Calculated properties

According to r2SCAN, SnSSe (No. 9) (-0.8% axial strain in the [010] direction) has a mean electron mass of 0.32 m_e.
According to PET-OMat-S (machine-learned potential), SnSiC2 (P-4m2) has a volume of 13.2 Å³/atom.
According to r2SCAN, Pt3Al (No. 221) has a density of states within about 0.2 eV of the Fermi level of 0.654 states/eV per atom and a mean Fermi velocity of 4.062 10⁵ m/s.
According to rev-vdW-DF2, W2Mo2Se3Te5 (P3m1) (+2.25% shear strain between [1-100] and [0001]) has a hole mass (harmonic mean over directions) of 1.819 m_e, an energy relative to the unstrained cell of 0.719 meV/atom and a shear stress of 0.435 GPa.
At the r2SCAN level, Cd2Hg3ZnTe6 (No. 156) (P3m1-ordered, unlike-pair fraction 40%) (remark: doubtful: the gap is so narrow that the bands may be crossed or inverted) shows a calculated band gap of 0.08 eV.
At the PBEsol level, Ta8C5 (No. 166) shows a density of states within about 0.4 eV of the Fermi level of 0.424 states/eV per atom.
According to r2SCAN, Ba2SrTi3O9 (Pm) has a mean electron mass of 0.77 m_e.
According to optB86b-vdW, Heusler Ni2MnIn ((001)-plane biaxial strain: -2.4%) has a net moment of 1.06 μB/atom. As measured, unstrained Ni2MnIn (L2_1, Fm-3m) has a saturation moment per atom of 1.11 μB.
According to PBE, Co2PdNi4 (R-3m) (+2.4% biaxial strain in the (0001) plane, other dimensions held) has a density of states within about 0.2 eV of the Fermi level of 1.470 states/eV per atom, a spin polarisation near the Fermi level of -76.23 %, a largest spin moment on one atom of 1.847 μB, an energy relative to the unstrained cell of 17.68 meV/atom and a mean in-plane stress, positive in tension of 9.639 GPa.
According to PBE, a sheet of TaS2 (+1% biaxial strain in its plane) has a mean distance to the nearest neighbour of 2.488 Å, a height between the outermost atoms of 3.039 Å, a shortest distance from Ta to its first shell of neighbours of 2.488 Å and a longest distance from Ta to its first shell of neighbours of 2.488 Å.
According to PBE, KLaRu2O6 (P4/mmm) (remark: doubtful) has a volume of 12.5 Å³/atom.
At the PBEsol level, Ga3AsSb2 (I-4m2) shows a lowest optical phonon at the zone centre (negative if imaginary) of 50.07 cm⁻¹.
At the HSEsol level, ordered ScGa0.5Al0.5O3 (No. 187) shows a calculated band gap of 4.92 eV.
At the PBE level, Ni4Nb4Ge7 (No. 139) shows an energy of formation of -0.37 eV/atom.
According to SevenNet-0 (machine-learned potential), IrCu2Ti (No. 216) has a lowest optical phonon at the zone centre (negative if imaginary) of 99.61 cm⁻¹.
At the r2SCAN level, copper monoxide (No. 131) ((001)-plane biaxial strain: -0.8%) shows a strain normal to the (001) plane of 0.601 %.
At the PBE level, iron ditelluride (No. 164) (remark: not the ground state) shows a net moment of 0.38 μB/atom.
At the PBEsol level, YLu3Ni4Sb4 (No. 215) (at 9 gigapascals) (remark: without LO-TO splitting) shows a top optical phonon of 251 cm-1.
At the PET-MAD-S 1.6 (machine-learned potential) level, ordered Sn0.125Si0.875 (No. 156) shows a volume of 21.8 Å³/atom.
According to r²SCAN+D3(BJ)-ATM+SOC, a freestanding sheet of calcium hydride iodide has an ionization energy of 6.63 eV.
According to revTPSS, hafnium(IV) silicate (No. 65) has a volume of 10.2 Å³/atom. Experimentally, HfSiO4 (I41/amd) has a volume of 10.73 Å³/atom (diffraction).
According to HSEsol, Fe3RhN (No. 221) has a net moment of 1.97 μB/atom. Experimentally, Fe3RhN (Pm-3m) has a saturation moment per atom of 1.66 μB (powder, saturation magnetisation).
At the PBEsol level, a freestanding sheet of SnSeTe shows a lowest optical phonon at the zone centre (negative if imaginary) of 21.50 cm⁻¹.
At the r2SCAN level, Hg3FeO3F3 (No. 1) shows a largest spin moment on one atom of 4.070 μB.